Calculated properties

- Ni₄Ag₅Cu (P4/mmm): r²SCAN calculated energy gap 0.0 eV
- TaW4MoAs6 (P3m1), +1.6% uniaxial strain along [0001], other dimensions held: v2-sregTM calculated energy gap 0.0 eV
- CoPtNi₂Cu₄ (I4mm): GGA-PBEsol calculated energy gap 0.0 eV
- UAuSb₂ (P4/nmm): r²SCAN calculated energy gap 0.0 eV
- cadmium metatitanate (CdTiO₃) (P1̄), on the lattice of CuTiO3: r²SCAN calculated energy gap 3.3 eV [observed: unstrained CdTiO3 (Pnma): band gap = 2.8 eV (powder, diffuse reflectance)]
- B2 lithium bromide: GW (G0W0 from PBE) calculated energy gap 4.9 eV [observed: LiBr (Fm-3m): band gap = 7.6 eV]
- Fe₄Pt₄Ni (I4/mmm), at 8 GPa: HSE12 calculated energy gap 0.0 eV
- Na₄K₂I₅Cl (C2/m), +3.6% shear strain between [010] and [001]: GGA-PBEsol calculated energy gap 3.4 eV
- sulfur(VI) oxide (SO₃) (P2₁/c): DD-RSH-CAM calculated energy gap 10.7 eV
- ordered Mg₀.₅Zn₀.₅In (R3̄m), on the lattice of AgZnIn2: r²SCAN calculated energy gap 0.0 eV
- AsOF (P2₁): HSE06+D3(BJ) calculated energy gap 4.8 eV
- TiCoSi (Pnma), -2.4% biaxial strain in the (001) plane: LAK calculated energy gap 0.0 eV